- ZnHgMg$_{2}$O$_{4}$(010) surface (Amm2), thickness t = 12.0 Å: PBE ionization potential (IP) 5.53 eV
- In$_{4}$Au(100) surface (C2/m), thickness t = 6.1 Å: r²SCAN+rVV10 calculated bandgap energy 0.00 eV
- ordered CdS$_{0.5}$Se$_{0.5}$ (P3m1), point defect $\mathrm{Vac_{Cd}}^{×}$ (next to 4 S), simulation box of 32 atoms: r2SCAN (remark: doubtful: the moment doesn't fit the electron count, so bands are partly filled on this k-mesh) calculated widest band gap in the vicinity of the Fermi level 1.283 eV, calculated HOMO-LUMO gap 0.000 eV
- h-GaTe: PBE+D3(BJ) length of lattice vector a 4.073 angstrom, length of lattice vector c 16.66 angstrom, calculated density 5.477 g cm⁻³, average nearest-neighbour interatomic distance 2.563 angstrom, mean layer spacing 8.328 angstrom [observed: a = 4.02, c = 16.71 Å (hexagonal, layered); GaTe (monoclinic, C2/m): density = 5.44 g/cm³]
- LiC (Immm), point defect $\mathrm{Ca_{Li}}$, site fraction 1/16: PBEsol length of lattice vector a 3.623 angstrom, lattice constant b 4.862 angstrom, mean dopant–neighbour distance over the 7 closest atoms 2.525 angstrom, atomic volume change ΔΩ/Ω$_{0}$ 3.956 %
- MoSeTe (P6$_{3}$mc), sheet, thickness of 2 layers: rVV10 average nearest-neighbour interatomic distance 2.642 angstrom, separation of the outermost nuclei along the surface normal 10.36 angstrom, mean layer spacing 6.844 angstrom
- ZrTi3O8 (Cmmm), neutral Zr-on-Ti antisite (site 1 of 2), 24-atom cell, from the pure elements: SevenNet-l3i5 (machine-learned potential) ΔE$_{f}$ -0.64 eV
- NiIrAs (P4/nmm), point defect $\mathrm{Cu_{Ni}}$, Cu doping level: 25%: PBE (remark: doubtful: the average over energy may be far from the value at the Fermi level itself, and can even change the other way) DOS within ~0.4 eV of E$_{F}$ 0.355 states/eV per atom
- Al$_{2}$Cu (P-3m1): PW91 DOS within ~0.4 eV of E$_{F}$ 0.250 states/eV per atom
- Ag$_{7}$Ca$_{2}$(001) surface (Cmcm), thickness t = 14.3 Å: PBE DOS within ~0.2 eV of E$_{F}$ 0.417 states/eV per atom
- TlAgTiMg(110) surface (F-43m), thickness t = 4.8 Å: PBE DOS at the Fermi level 0.767 states/eV per atom
- GaIn$_{4}$P$_{4}$As(010) surface (Cm), thickness t = 4.1 Å: PBEsol average nearest-neighbour interatomic distance 2.427 angstrom, film thickness (nucleus to nucleus) 3.087 angstrom, minimum interatomic distance 2.290 angstrom
- ordered Zr$_{0.5}$Ti$_{0.5}$O$_{2}$(100) surface (C2/m), thickness t = 15.2 Å: PBE+U calculated bandgap energy 2.17 eV [observed: bulk Zr0.5Ti0.5O2 (alloy, Pbcn): band gap = 3.65 eV (diffuse reflectance at room temperature)]
- HfSiC$_{2}$ (P3m1), point defect $\mathrm{P_{C}}$ (next to 1 Hf and 3 Si), P doping level: 8.33%: r2SCAN (remark: doubtful: the moment doesn't fit the electron count, so bands are partly filled on this k-mesh) calculated widest band gap in the vicinity of the Fermi level 1.322 eV, calculated HOMO-LUMO gap 0.000 eV
- sinoite (Si$_{2}$N$_{2}$O): MACE-MPA-0+D3(BJ) (machine-learned potential) formation energy per atom -1.81 eV atom⁻¹ [observed: formation enthalpy = -887.5 kJ/mol (sinoite, 298.15 K)]
- rock-salt BaTe(110) surface, thickness t = 19.7 Å: PBEsol surface energy γ 0.56 J/m2